[GGA-PBEsol] Sc3CoPt2 (space group P4/mmm), under 4 GPa pressure: mean atomic volume = 16.0 Å^3/atom
[GGA-PBEsol] Ta2Au2C (space group R-3m): mean atomic volume = 15.0 Å^3/atom
[HSE] N-diniobium pentoxide, under biaxial strain of -3.6% in the (001) plane: mean atomic volume = 13.2 Å^3/atom; vs experimental value: unstrained Nb2O5 (C2/c): volume 11.91 Å³/atom (diffraction)
[GGA-PBEsol] TaRuCoAl (space group Pmmm): mean atomic volume = 13.6 Å^3/atom
[PET-MAD-S 1.6 (machine-learned potential)] Ag2SnSSe2 (space group Cmc21): mean atomic volume = 26.5 Å^3/atom
[PBEsol+D3(BJ)] PbZn7S7Se (space group P3m1): mean atomic volume = 20.2 Å^3/atom
[HSE] Al2SSe2 (space group Cc), +1% uniaxial strain along [001]: mean atomic volume = 24.5 Å^3/atom
[PET-OMAD-S (machine-learned potential)] Zr8In4Cd3Ga (space group I4/mmm): mean atomic volume = 20.6 Å^3/atom
[MACE-MPA-0 (machine-learned potential)] Ni5PbGe (space group P4/mmm): mean atomic volume = 13.8 Å^3/atom
[PET-OMat-S (machine-learned potential)] Ba6SiGeO2 (space group I-42m): mean atomic volume = 31.8 Å^3/atom
[GGA-PBEsol] Ta4CoFe3 (space group I4/mmm): mean atomic volume = 13.9 Å^3/atom
[MACE-MPA-0 (machine-learned potential)] BaGe7P12 (space group R-3), under biaxial strain of -1% in the (0001) plane: mean atomic volume = 21.4 Å^3/atom
[r²SCAN] Ti7Bi (space group I4/mmm), under biaxial strain of -1.5% in the (110) plane: mean atomic volume = 17.8 Å^3/atom
[SevenNet-0 (machine-learned potential)] Eu2H3Br (space group P-3m1): mean atomic volume = 16.9 Å^3/atom
[r²SCAN] PdNiPtSi2 (space group Pmc21), under biaxial strain of +1.2% in the (100) plane: mean atomic volume = 13.3 Å^3/atom
[GGA-PBEsol] SrAgGe3 (space group I4mm): mean atomic volume = 21.4 Å^3/atom
[MACE-MPA-0 (machine-learned potential)] Pt2Sn3 (space group R-3c): mean atomic volume = 23.6 Å^3/atom; vs experimental value: Pt2Sn3 (P63/mmc): volume 21.08 Å³/atom (diffraction)
[r²SCAN] MgPbP2 (space group I-42d), +1.6% uniaxial strain along [001]: mean atomic volume = 26.5 Å^3/atom
[MACE-MPA-0 (machine-learned potential)] CaNi2GeSi (space group P4/nmm): mean atomic volume = 15.9 Å^3/atom
[GGA-PBEsol] AgZnTe2 (space group I-42d), uniaxially strained by -1.5% along [110]: mean atomic volume = 28.7 Å^3/atom
[WC] rock-salt yttrium(III) nitride: mean atomic volume = 14.3 Å^3/atom; vs experimental value: volume 14.65 Å³/atom (diffraction)
[LDA] PuFe2 (space group P63/mmc) (remark: doubtful: the cells may be in different spin or electronic states, so their differences needn't come from the stated change): mean atomic volume = 12.4 Å^3/atom
[PET-OMat-S (machine-learned potential)] Sc2MnMoO6 (space group R3): mean atomic volume = 12.1 Å^3/atom
[r2SCAN+D3(BJ)] C52H46Se4 (space group P-1): mean atomic volume = 11.1 Å^3/atom